DFT results

ZrMnGeC [P6̄m2] | MS1 | magnetic moment per atom: 0.33 μ_B/atom
vanadium diselenide [P3̄m1] | r²SCAN+SOC | magnetic moment per atom: 0.35 μ_B/atom
Ti₄CrMoCo₂ [Pmma], 2 + 2 superlattice | DFT (PBEsol) | magnetic moment per atom: 0.07 μ_B/atom
Ti₂AgAu [Pmm2], 3 + 3 superlattice | PBEsol+SOC (remark: doubtful: the result may owe much to the strain of another method's geometry) | magnetic moment per atom: 0.49 μ_B/atom
MnRu₂Sb [P4/mmm] | DFT (LDA) | magnetic moment per atom: 0.97 μ_B/atom
V₂Cr₂GaSnC₂ [P3̄m1], 2 + 2 superlattice | MS-B86bl | magnetic moment per atom: 0.23 μ_B/atom
LaCmBr₃Cl₃ [P6̄], 1 + 1 superlattice | PBE0-1/3 | magnetic moment per atom: 0.88 μ_B/atom
USbSe [P4/nmm] | DFT (r2SCAN) | magnetic moment per atom: 0.93 μ_B/atom; vs experiment: saturation moment per atom = 0.56 μB (5 K, spontaneous moment from easy-axis magnetisation)
Mn₂Co₂SiGe [P6̄m2], 1 + 1 superlattice | DFT (r2SCAN) | magnetic moment per atom: 1.40 μ_B/atom
Cd₄CoCu₃ [P4/mmm] | hybrid DFT (HSE06) | magnetic moment per atom: 0.24 μ_B/atom
Zr₃Ti₃CN₂ [P3̄1m], 2 + 2 superlattice | DFT (r2SCAN) | magnetic moment per atom: 0.11 μ_B/atom
Ce₂Se₂BrCl [P4̄m2], 1 + 1 superlattice | DFT (r2SCAN) | magnetic moment per atom: 0.33 μ_B/atom
PtMn₂Ni₂ [P4/m], 1 + 1 superlattice | PBEsol+SOC | magnetic moment per atom: 1.69 μ_B/atom
CrTi₂HfC₂N₂ [Cm], 2 + 2 superlattice | hybrid DFT (HSE06) | magnetic moment per atom: 0.28 μ_B/atom
MnPdAl₂ [P4/mmm] | LAK | magnetic moment per atom: 0.81 μ_B/atom
zircon gadolinium vanadate | hybrid DFT (HSE06) | magnetic moment per atom: 1.17 μ_B/atom
TaMoMnGe [F-43m] | DFT (r2SCAN) | magnetic moment per atom: 0.50 μ_B/atom
MnCo3Ga2 [Cmmm] | LDA (VWN) | magnetic moment per atom: 0.70 μ_B/atom
Co₃Cu [Imm2] | DFT (PBEsol) | magnetic moment per atom: 1.19 μ_B/atom
Ba2Co3Rh3Pb4 [P6/mmm], 2 + 2 superlattice | DFT (LDA) | magnetic moment per atom: 0.09 μ_B/atom
FeCo4ZnGa2 [P4/mmm] | HISS | magnetic moment per atom: 1.14 μ_B/atom
CoPt₂NiAl₄ [Pmmm] | hybrid DFT (HSE06) | magnetic moment per atom: 0.21 μ_B/atom
La₂Co₂NiPt [Pmna], 2 + 2 superlattice | DFT (PBEsol) | magnetic moment per atom: 0.13 μ_B/atom
EuLiTeH [P4/nmm] | mBEEF | magnetic moment per atom: 1.75 μ_B/atom
LiSmSe₂ [R3̄m] | DFT (PBEsol) | magnetic moment per atom: 1.25 μ_B/atom
CeAuSi [P6₃mc] | DFT (r2SCAN) | magnetic moment per atom: 0.33 μ_B/atom
FeCoPt₆ [Fm3̄m], 1 + 1 superlattice | WC | magnetic moment per atom: 0.87 μ_B/atom
LaAmI₆ [P6̄], 1 + 1 superlattice | PBEsol+U | magnetic moment per atom: 0.76 μ_B/atom
A-type gadolinium oxide | TASK | magnetic moment per atom: 2.80 μ_B/atom
TaNbMn2Ni4 [P4/mmm], 1 + 1 superlattice | DFT (r2SCAN) | magnetic moment per atom: 0.71 μ_B/atom
Fe₄Co₂SiGe [Pmn2₁], 2 + 2 superlattice | DFT (PBEsol) | magnetic moment per atom: 1.23 μ_B/atom
Ti₄CrWGa₄ [P4/m] | DFT (r2SCAN) | magnetic moment per atom: 0.28 μ_B/atom